{"formula": "Ir2KO6", "sg": "P-31m", "xc": "r2SCAN", "energy of formation [eV/atom]": -0.99}
{"formula": "CuPt(CN)4", "sg": "Cmcm", "xc": "r2SCAN+rVV10", "largest atomic moment [μB]": 0.70, "magnetisation [T]": 0.00, "lead of parallel spins over the best other order [meV per magnetic atom]": -3}
{"formula": "Ni6MoNb", "sg": "Pmm2", "xc": "r2SCAN", "energy of formation [eV/atom]": -0.17}
{"formula": "(10-1) HfSc5N5 surface", "sg": "Cm", "xc": "RPBE", "adsorption energy of CO by RPBE [eV]": -2.76}
{"formula": "(110) BiSnKCs surface", "sg": "Pbcm", "xc": "r2SCAN+rVV10", "work function [eV]": 1.74}
{"formula": "Bi4P3Te", "sg": "Pm", "xc": "r2SCAN+rVV10", "energy of formation [eV/atom]": 0.07}
{"formula": "linnaeite (tricobalt tetrasulfide)", "case": "(111) facet, slab: large", "xc": "r2SCAN", "adsorption energy of F by r2SCAN [eV]": 0.212}
{"formula": "FeV20Si4C7", "sg": "Cmm2", "xc": "r2SCAN", "density [g/cm³]": 6.05, "energy above competing phases [meV/atom]": 77, "cohesive energy [eV/atom]": 5.83, "states at Fermi level [per eV per atom]": 0.41}
{"formula": "V16FeSi7O56", "sg": "P-1", "xc": "r2SCAN", "bulk modulus [GPa]": 36}
{"formula": "Sr15In16SnO40", "sg": "P1", "xc": "r2SCANh", "volume [Å³/atom]": 15.6}
{"formula": "Zn5Y", "sg": "P6/mmm", "xc": "r2SCAN", "density [g/cm³]": 6.95, "energy above competing phases [meV/atom]": -5, "cohesive energy [eV/atom]": 2.26, "states at Fermi level [per eV per atom]": 0.30}
{"formula": "Tl24PbZn7Cl40", "sg": "I-4m2", "xc": "HSEsol", "net moment [μB/atom]": 0.00}
{"formula": "TbSeBr", "sg": "Pmmn", "xc": "r2SCAN+rVV10", "bulk modulus [GPa]": 27}
{"formula": "NbGaCa4O8", "sg": "P21/c", "xc": "a hybrid's calculation of manganese's light (HSE06 ΔSCF on r2SCAN+U's structure, scaled to measurement)", "energy of Mn²⁺'s emission [eV]": 1.901}
{"formula": "LiGdCu4", "sg": "F-43m", "xc": "r2SCAN", "bulk modulus [GPa]": 93}
{"formula": "Pd2AuHg", "sg": "Fm-3m", "case": "(110) surface", "xc": "RPBE", "work function [eV]": 4.64}